## ilmenite-type MnNaCl3
r²SCAN+U+rVV10 results
volume: 22.9 Å³ per atom
measured: volume = 23.36 Å³/atom (diffraction)

## monoclinic KGeBrF2 in P21/m, no. 11
r2SCAN meta-GGA results
volume: 24.5 Å³ per atom

## NaPaXe2Br6 in Fm-3m
r²SCAN+rVV10 results
volume: 37.1 Å³ per atom

## K2Mg2(SO4)3 in P213
r2SCAN meta-GGA results
volume: 12.9 Å³ per atom
measured: volume = 12.84 Å³/atom (diffraction)

## monoclinic Zn2Cs2Te5 in C2/m, no. 12
DFT (PBEsol) results
volume: 35.8 Å³ per atom

## K3O(NO2) in P-421m
r²SCAN+rVV10 results
volume: 18.5 Å³ per atom
measured: K3O(NO2) (I4cm): volume = 19.74 Å³/atom (diffraction)

## monoclinic Zn3Cd12Hg2La2 in C2/m, no. 12
r2SCAN meta-GGA results
volume: 21.6 Å³ per atom

## tetragonal Ga2Th in I41/amd, no. 141
r²SCAN+rVV10 results
volume: 21.9 Å³ per atom
measured: volume = 21.95 Å³/atom (diffraction)